First-principles data

hexagonal mercury(II) oxide was studied in HSE06+D3(BJ), where its calculated widest gap near the Fermi level equals 2.687 eV and its calculated gap between filled and empty levels equals 2.687 eV. In the lab, HgO (montroydite, Pnma) shows a band gap of 1.9 eV.

MgMn2P2O8F2 (P1, triclinic) was studied in HSE06 hybrid DFT, where its calculated widest gap near the Fermi level equals 3.361 eV, its calculated gap between filled and empty levels equals 3.361 eV and its largest spin moment on one atom equals 3.467 μB.

The point defect P_B in copper(I) tetracyanoborate (P-43m, cubic) (1 in every 4 substituted) was studied in DFT (PBEsol), where its calculated widest gap near the Fermi level equals 2.716 eV and its calculated gap between filled and empty levels equals 2.716 eV.

The neutral point defect V_Br (1-fold site) in niobium oxytribromide (P-42_1m, tetragonal) (40-site supercell) was studied in HSE06+D3(BJ), where its calculated widest gap near the Fermi level equals 1.595 eV, its calculated gap between filled and empty levels equals 1.225 eV, its net spin moment of the cell equals 1 μB and its largest spin moment on one atom equals 0.282 μB.

Within OFR2, a neutral H interstitial in HfSnO4 (Cmmm) (48-atom cell) is found to have a calculated widest gap near the Fermi level of 2.490 eV and a calculated gap between filled and empty levels of 0.000 eV.

Within HSE06 hybrid DFT, Sr2MgPoO6 (C2/m, monoclinic) is found to have a calculated widest gap near the Fermi level of 3.103 eV and a calculated gap between filled and empty levels of 2.695 eV.

Within PBEsol+U, rock-salt lead telluride is found to have a calculated widest gap near the Fermi level of 0.734 eV and a calculated gap between filled and empty levels of 0.734 eV. In the lab, it shows a band gap of 0.19 eV (rock salt, 4 K, earlier experiment).

The neutral point defect V_S (next to 1 Cd, 2 Hg and 1 Zn) in ordered Cd0.25Hg0.25Zn0.5S (Pm, monoclinic) (32-site supercell) was studied in AM05, where its calculated widest gap near the Fermi level equals 1.786 eV and its calculated gap between filled and empty levels equals 1.786 eV.